Rb2MnTe2 (Ibam): theory against experiment

### Volume
| source | value | notes |
|---|---|---|
| lab | 39.08 Å³/atom | diffraction |
| DFT (PBE) | 40.72 Å³/atom | calculated |
| PET-OMat-S (machine-learned potential) | 41 Å³/atom | calculated |
| DFT (r2SCAN) | 39.92 Å³/atom | calculated |
| DFT (PBEsol) | 38.3 Å³/atom | calculated |
| r2SCAN+rVV10 | 38.74 Å³/atom | calculated |
| MACE-MPA-0 (machine-learned potential) | 41.03 Å³/atom | calculated |
| SevenNet-l3i5 (machine-learned potential) | 41.07 Å³/atom | calculated |